Simulation summary

r2SCAN meta-GGA predicts that Ta2FeB2 in P4/mbm has a cell volume per atom of 11.2 Å^3/atom. r2SCAN+rVV10 gives Ba2BiNbO6 in R-3, rhombohedral a cell volume per atom of 15.6 Å^3/atom. r2SCAN+rVV10 gives SeOF2 in Pca2_1, orthorhombic a cell volume per atom of 15.4 Å^3/atom. Experiment gives SeOF2 (Pca21) a volume of 16.44 Å³/atom (diffraction). r2SCAN meta-GGA gives Mn3Pd12Cd in P4/mmm, tetragonal a cell volume per atom of 15.1 Å^3/atom. DFT (PBEsol) gives Ta2MnFe3 in P6_3/mmc, hexagonal a cell volume per atom of 12.5 Å^3/atom. r2SCAN meta-GGA gives AlSiCN in Pmc2_1, orthorhombic a cell volume per atom of 10.4 Å^3/atom. r2SCAN meta-GGA gives Sr2Ta2O7 in Cmcm, orthorhombic a cell volume per atom of 14.0 Å^3/atom. In experiments on Sr2Ta2O7 (Cmc21), the volume is 13.84 Å³/atom (diffraction). r2SCAN meta-GGA gives Ti4ZnSi7 in I-4m2, tetragonal a cell volume per atom of 14.3 Å^3/atom.